First-principles data

Crystal & Symmetry & System & Functional & Remark & Result & lab value \\
\hline
Al$_2$BaPt & R$\bar{3}$m & - & PET-OMat-S (machine-learned potential) & - & C$_{44}$ 16.38 GPa; polycrystalline Poisson's ratio ν (Hill average) 0.291; longitudinal sound speed in the polycrystalline material 3.838 km/s; polycrystalline transverse sound velocity 2.083 km/s; θ$_D$ from the mean sound velocity 235.8 K & - \\
Ga$_4$HgSb$_4$Te & R3m & -1% uniaxial strain along [11-20] & PBEsol & without LO-TO splitting & highest optical phonon frequency at Γ 217 cm-1 & - \\
CuGa$_3$Sb$_2$Se$_2$ & P$\bar{4}$m2 & - & PBEsol & - & Hill-averaged shear modulus G$_H$ 27.74 GPa; E$_{VRH}$ 71.90 GPa; C$_{11}$ 103.2 GPa; C$_{12}$ 28.81 GPa; C$_{13}$ 46.63 GPa; C$_{33}$ 78.75 GPa & - \\
As$_2$Cr$_3$O$_2$Sr$_2$ & I$\bar{4}$m2 & - & LDA+U & - & DOS near E$_F$ (about ±0.2 eV) 0.359 states/eV per atom; spin polarization P close to the Fermi level 20.97 %; max. atomic spin moment m$_s$ 3.794 μ_B & As2Cr3O2Sr2 (I4/mmm): ordered moment = 2.68 μB (for Cr, neutron powder diffraction) \\
C$_2$TaY & R$\bar{3}$m & - & r2SCAN & - & electron-phonon resistivity at 300 K 39.6 micro-ohm cm & - \\
CuMg$_2$Ni & Fm$\bar{3}$m & - & revTPSS & - & formation enthalpy -0.03 eV atom⁻¹ & - \\
LiSn$_2$Y & I4/mmm & - & PBEsol & - & C$_{13}$ 40.72 GPa; C$_{33}$ 111.1 GPa; C$_{44}$ 14.82 GPa; free-carrier plasma energy averaged over all directions 4.281 eV; intraband plasma frequency ω$_p$ (E ∥ ab) 4.466 eV; Drude plasma energy ħω_p along the c axis 3.886 eV & - \\
In$_3$P$_2$Sb & P3m1 & - & r2SCAN+rVV10+SOC & - & formation enthalpy -0.25 eV atom⁻¹ & - \\
In2YSi2 & I4/mmm & - & PBEsol & - & c-axis resistivity–mean free path product 5.824 10⁻¹⁶ Ω m² & - \\
MgO$_3$Zn$_2$ & P$\bar{3}$m1 & - & PBEsol & - & formation enthalpy -1.84 eV atom⁻¹ & - \\
B$_4$MoV & Immm & - & PET-OMat-S (machine-learned potential) & - & lowest zone-center optical phonon frequency (negative if imaginary) -142.4 cm-1 & - \\
ordered WTiS$_{3.5}$Se$_{0.5}$ & P3m1 & -1.5% biaxial strain in the (0001) plane & rVV10 & - & DOS near E$_F$ (about ±0.4 eV) 0.300 states/eV per atom; E$_{strained}$ − E$_{unstrained}$ 6.352 meV atom⁻¹; mean in-plane stress σ$_∥$ (positive = tensile) -3.519 GPa & - \\